Calculated properties

Within DFT-r2SCAN, platinum (Pt) is found to have a volume per atom of 15.3 Å³ per atom. Experimentally, Pt (Fm-3m) has a volume of 15.09 Å³/atom (diffraction).
Within GFN1-xTB (tight binding), CoIrNi₂Si₄ [Pm, monoclinic] (remark: doubtful: it relaxed to a cell whose proportions differ from the given one's by over 8%; without LO-TO splitting) is found to have a highest optical phonon frequency at Γ of 368 1/cm.
Within DFT (LDA), Ag₂PbGeO₄ [P3̄m1, trigonal] is found to have a calculated VBM–CBM gap of 0.00 eV.
HfMoN₂ [P6̄m2, hexagonal] was studied in DFT-PBEsol, where its enthalpy of formation equals -1.09 eV/atom.
NbSSe [P-3m1] was studied in GFN1-xTB (tight binding), where its volume per atom equals 16.6 Å³ per atom.
A free-standing 2D crystal of titanium diselenide (TiSe₂) (in the TiS₂ lattice) was studied in DFT-PBEsol, where its mean nearest-neighbor separation equals 2.521 angstrom, its geometric thickness (center to center of the outermost atoms) equals 3.318 angstrom and its average of the 3 shortest interatomic distances from the Se site equals 2.521 angstrom.
Within rev-vdW-DF2, SrAl₂Te₄ [I422, tetragonal] is found to have an enthalpy of formation of -0.90 eV/atom.
indium(III) arsenide (InAs) [P6₃/mmc, hexagonal] was studied in DFT (LDA), where its volume per atom equals 22.5 Å³ per atom. Experimentally, InAs (F-43m) has a volume of 27.79 Å³/atom (diffraction).